SiTe<sub>2</sub> (Ibam, No. 72); DFT (LDA) (remark: without LO-TO splitting); highest optical phonon frequency at Γ: 398 cm^-1
Heusler ScCo<sub>2</sub>Sn, biaxially strained by +1.5% in the (001) plane; LDA (VWN); net magnetic moment μ: 0.26 μB/atom; vs experiment: unstrained ScCo2Sn (Fm-3m): saturation moment per atom = 0.255 μB (at 4.2 or 5 K)
RbLiCl<sub>2</sub> (P4/nmm, No. 129), +1.6% [001] uniaxial strain; hybrid DFT (HSE06); calculated bandgap energy: 6.03 eV
marcasite-type RuN<sub>2</sub>, +4.5% [001] uniaxial strain; DFT (r2SCAN); ΔE vs. the undeformed cell: 19.76 meV atom⁻¹; uniaxial tensile stress (negative in compression): 15.07 GPa
Mg<sub>2</sub>ZrIn<sub>5</sub> (C222, No. 21); DFT (r2SCAN); In–neighbour distance averaged over the 12 closest atoms: 3.233 angstrom
Nb6C2ON3 (Cm), +2.4% biaxial strain in the (001) plane; hybrid DFT (HSE06); atomic volume: 11.9 Å³/atom
SiGe (P-6m2, No. 187), biaxially strained by -0.5% in the (0001) plane; DFT (LDA); ΔE vs. the undeformed cell: 0.725 meV atom⁻¹; average in-plane normal stress (+ tensile, − compressive): -1.081 GPa
GaAlSeS (P3m1, No. 156), ε<sub>biax</sub> = -3% in the (0001) plane, all other strains zero; GW (G0W0 from r2SCAN); calculated E<sub>g</sub> (direct): 3.572 eV
BaRhGeSi<sub>2</sub> (I4mm, No. 107); PET-OMat-S (machine-learned potential); Hill shear modulus: 29.15 GPa; Hill-averaged Young's modulus: 77.85 GPa; second-order elastic constant C<sub>11</sub>: 96.82 GPa; second-order elastic constant C<sub>12</sub>: 78.09 GPa; second-order elastic constant C<sub>13</sub>: 61.76 GPa; second-order elastic constant C<sub>33</sub>: 111.5 GPa
TeAsI (P2<sub>1</sub>/m, No. 11); AFQMC; cohesive energy: 2.373 eV atom⁻¹
RuRhGa2 (P4/mmm); DFT (PBEsol); bulk modulus: 222 GPa
CsScSeTe (R3m, No. 160); PBE0; calculated bandgap energy: 2.33 eV
Si2GeS6 (Fdd2); DFT (LDA) (remark: doubtful: it includes the strain energy of another functional's geometry); mixing energy relative to GeS<sub>2</sub> and SiS<sub>2</sub> in the Fdd2 structure: -6.358 meV atom⁻¹
In<sub>5</sub>P<sub>3</sub>AsSb (Cm, No. 8), biaxially strained by +1.5% in the (001) plane; GW (G0W0 from HSE06); calculated bandgap energy: 0.69 eV
MgZn<sub>3</sub>O<sub>4</sub> (P-43m, No. 215), 2 GPa; DD-r2SCANH; calculated bandgap energy: 3.91 eV; vs experiment: Mg0.25Zn0.75O (alloy, wurtzite, P63mc): band gap = 3.8 eV (film, 300 K, optical absorption)
ZnBaTe2O7 (#40); DD-r2SCANH; calculated bandgap energy: 4.74 eV